β-Si<sub>3</sub>N<sub>4</sub> / r2SCAN+rVV10 / B<sub>0</sub> 257 GPa [measured: bulk modulus 270 GPa (equation of state)]
1T-HfS<sub>2</sub> / r2SCAN+rVV10 / shear modulus G 27 GPa / elastic modulus 66 GPa
Zr<sub>8</sub>Lu<sub>7</sub>N<sub>16</sub> (0001) surface [R-3m, rhombohedral] / r2SCAN / surface energy per unit area 0.48 J/m2
CoCuO<sub>2</sub> [C2/m, monoclinic] / r2SCAN+U / shear modulus G 61 GPa / elastic modulus 163 GPa
Ti4Ir2O [Fd-3m] / r2SCAN / volumetric mass density 10.04 g cm⁻³ / cohesion energy 6.55 eV/atom / DOS(E<sub>F</sub>) 0.862 per eV per atom
Ta<sub>17</sub>SbN<sub>30</sub> (101) surface [Amm2, orthorhombic] / r2SCAN / surface energy per unit area 1.57 J/m2
ThAuIn [F-43m] / r2SCAN / shear modulus G 39 GPa / elastic modulus 103 GPa
Sc<sub>7</sub>C<sub>5</sub> [C2/m, monoclinic] / r2SCAN+rVV10 (remark: the magnetic order is undecided) / magnetic moment 0.03 Bohr magnetons per atom
LiTlMg2Zn4S8 [P-42m] / derived from HSE06, and from the study of doping limits (r2SCAN+rVV10, against HSE06's band edges) / separation of the n-type and p-type Fermi-level pinning energies 0.65 eV
RaNiP2O7 [P21/c] / r2SCAN+U / volumetric mass density 4.97 g cm⁻³ / signed distance to the hull of all other phases (positive above) 20 meV atom⁻¹
Cs7CuSn8I8O48 [P3] / r2SCANh / calculated energy band gap 1.68 eV
CuYC [P4<sub>2</sub>/mmc, tetragonal], spin-unpolarized / r2SCAN / calculated energy band gap 0.00 eV
Pd<sub>11</sub>S<sub>2</sub> [P-4m2, tetragonal] / r2SCAN (remark: the magnetic order is undecided) / magnetic moment 0.10 Bohr magnetons per atom
ScNi<sub>2</sub>Sr<sub>2</sub>O<sub>4</sub>Cl<sub>2</sub>F [Cmcm, orthorhombic] / TASK / calculated direct–fundamental bandgap difference (TASK) 0.12 eV
Nb<sub>2</sub>Ca<sub>4</sub>O<sub>9</sub> [P-3c1, trigonal] / r2SCAN / V/N 13.4 Å³/atom
ZrCr<sub>2</sub>O<sub>8</sub> [Pmn2<sub>1</sub>, orthorhombic] / r2SCAN / shear modulus G 16 GPa / elastic modulus 40 GPa
Bi<sub>3</sub>OTe<sub>3</sub> (21-31) surface [P6<sub>3</sub>/m, hexagonal] / r2SCAN+rVV10 / electron work function 3.74 eV
BeZnS<sub>2</sub> (331) surface [F-43m, cubic] / r2SCAN (remark: may be polar) / surface energy per unit area 0.80 J/m2
wurtz-stannite CdCu<sub>2</sub>SiS<sub>4</sub> / r2SCAN+rVV10 / volumetric mass density 4.36 g cm⁻³ / signed distance to the hull of all other phases (positive above) -16 meV atom⁻¹ / cohesion energy 3.97 eV/atom [measured: density 4.27 g/cm³ (orthorhombic, X-ray density)]
Y<sub>2</sub>PbF<sub>8</sub> [C2/m, monoclinic] / G0W0@r2SCAN / calculated fundamental band gap from G₀W₀ 9.17 eV
OsSiTe (100) surface [P2<sub>1</sub>/c, monoclinic] / r2SCAN / surface energy per unit area 1.15 J/m2
NaTaN2 [P-62m] / r2SCAN / magnetic moment 0.00 Bohr magnetons per atom
Mg<sub>3</sub>Si<sub>2</sub>Te<sub>6</sub> [P-31c, trigonal] / DD-r2SCANH with spin-orbit coupling / DD-r²SCANH direct–fundamental gap difference E<sub>g</sub>,dir − E<sub>g</sub> 0.00 eV
RuSc<sub>6</sub>NaI<sub>12</sub> [P1, triclinic] / r2SCAN+rVV10 / volumetric mass density 4.77 g cm⁻³ / signed distance to the hull of all other phases (positive above) 32 meV atom⁻¹ / cohesion energy 3.80 eV/atom